We ran MACE-MPA-0 (machine-learned potential) on Ag2Sb2S3Te3 (Cm) (remark: doubtful: it relaxed to a cell whose proportions differ from the given one's by over 8%) and found that its formation energy is 0.00 eV/atom. When CdZn3S2Se2 (Cmm2) (+2.4% biaxial strain in the (100) plane) is calculated with PBE, the cell length a is 7.903 Å, the unit-cell parameter b is 8.278 Å, the cell parameter along the c axis is 5.838 Å, the crystal density is 4.613 g/cm^3, the mean nearest-neighbour (NN) spacing is 2.453 Å and the smallest first-neighbour distance of zinc is 2.402 Å. We ran MACE-MPA-0 (machine-learned potential) on Ir4GeSi3 (Pm) and found that its mean atomic volume is 14.8 Å³ per atom. When K2NiF4-type Ca2GeO4 (I4/mmm) is calculated with rigid-ion Morse (force field), the E − E(P21/c) is -110.6 meV per atom. We ran PET-MAD-S 1.6 (machine-learned potential) on potassium yttrium platinum phosphide (KYPt2P2) (Pmm2) (remark: without LO-TO splitting) and found that its highest optical phonon frequency at Γ is 358 cm^-1. When strontium zirconium oxide (SrZrO3) (P4mm) (at 6 GPa) is calculated with PET-OMat-S (machine-learned potential), the mean atomic volume is 14.1 Å³ per atom. Experimentally, SrZrO3 (Pnma) at ambient pressure has a volume of 13.79 Å³/atom (diffraction). We ran PET-OMat-S (machine-learned potential) on a sheet of GaS (+2.4% biaxial strain in its plane) and found that its lowest zone-centre optic mode frequency (negative when imaginary) is 63.93 cm^-1. When ScIn2BN4 (P3m1) is calculated with PBE, the effective mass of electrons is 0.20 mₑ. We ran PBEsol on Na2Zn2O3 (P43212) (-1% biaxial strain in the (100) plane) and found that its effective mass of electrons is 0.25 mₑ. When V2GeSn (P3m1) is calculated with r²SCAN, the formation energy is 0.32 eV/atom. When Ca4CSI2 (C2/m) is calculated with PBE, the Debye characteristic temperature from elastic data is 286.8 K. When scandium indium nitride (Sc5In3N8) (Pmm2) (+1.6% uniaxial strain along [010]) is calculated with PBE, the effective mass of electrons is 0.33 mₑ. When BiSbTe3 (P2/m) (+3% uniaxial strain along [010]) is calculated with PBE+D3, the mean atomic volume is 34.6 Å³ per atom. When indium gallium oxide (InGa3O6) (R3) (on the lattice of Al3InO6) is calculated with mBJ, the computed E_g is 4.87 eV. In the lab, (In0.25Ga0.75)2O3 (alloy) shows a band gap of 4.55 eV (film). We ran GFN1-xTB (tight binding) on NbWS2Se2 (Pm) and found that its computed E_g is 0.00 eV. We ran PET-OMat-S (machine-learned potential) on GeBi2SeTe3 (Imm2) (remark: without LO-TO splitting) and found that its highest optical phonon frequency at Γ is 221 cm^-1.